Calculated properties

ferroelectric Pb₅Al₃F₁₉ by DFT-r2SCAN -> atomic volume 13.7 Å^3/atom [measured: volume 13.38 Å³/atom (160 K, diffraction)]
AcRuGe (P4/nmm, No. 129) by DFT-r2SCAN -> atomic volume 24.1 Å^3/atom
SbAsOSe2 (P21/c) by r2SCAN+D4 -> atomic volume 22.4 Å^3/atom
CaSiN₂ (Cc, No. 9) by r2SCAN+rVV10 -> atomic volume 12.1 Å^3/atom [measured: CaSiN2 (Pbca): volume 12.11 Å³/atom (150 K, diffraction)]
Na2Zr(BO3)2 (R-3) by DFT-r2SCAN -> atomic volume 11.2 Å^3/atom
Os2TaGa (Fm-3m) by r2SCAN+rVV10 -> atomic volume 14.8 Å^3/atom
CaMg₂Hg (Cmcm, No. 63) by DFT-r2SCAN -> atomic volume 25.5 Å^3/atom
ordered PbBr₀.₅Cl₁.₅ (R3m, No. 160) by DFT-r2SCAN -> atomic volume 30.0 Å^3/atom
Ni₄Ga₃ (R3̄, No. 148) by DFT-r2SCAN -> atomic volume 11.7 Å^3/atom
Hg3HfCl6 (P-1) by rev-vdW-DF2 -> atomic volume 26.9 Å^3/atom
BaGeSe₃ (P2₁, No. 4), spin-restricted by r2SCAN+rVV10 -> atomic volume 29.6 Å^3/atom
NbO2I (P4mm) by r2SCAN+rVV10 -> atomic volume 22.0 Å^3/atom
KAcSnS₄ (P2₁, No. 4) by DFT-r2SCAN -> atomic volume 30.3 Å^3/atom
CsBr₃Cl₂ (P6₃/mmc, No. 194) by r2SCAN+rVV10 -> atomic volume 35.1 Å^3/atom
AuSb3 (R-3m) by DFT-PBEsol -> atomic volume 25.3 Å^3/atom [measured: AuSb3 (Im-3m): volume 28.09 Å³/atom (diffraction)]
Pb₂Cu₂Te₃ (Pnma, No. 62) by r2SCAN+rVV10 -> atomic volume 29.1 Å^3/atom
RuBe3 (Fm-3m) by DFT-r2SCAN -> atomic volume 9.4 Å^3/atom
In3Sb2Te3 (R-3m) by r2SCAN+rVV10 -> atomic volume 29.2 Å^3/atom
rhombohedral graphitic C3N4 (R3m) by r2SCAN+rVV10 -> atomic volume 8.7 Å^3/atom
Pt₄Cd₂Si (P4/mmm, No. 123) by DFT-r2SCAN -> atomic volume 16.3 Å^3/atom
In₂Ge₃O₂ (P4̄2₁m, No. 113) by DFT-r2SCAN -> atomic volume 21.0 Å^3/atom
BaSn₂Sb₂ (P3̄m1, No. 164) by r2SCAN+rVV10 -> atomic volume 36.2 Å^3/atom
CdAlCl4 (P-1) by r2SCAN+rVV10 -> atomic volume 26.7 Å^3/atom
CuBSeS (Cc, No. 9) by DFT-r2SCAN -> atomic volume 15.4 Å^3/atom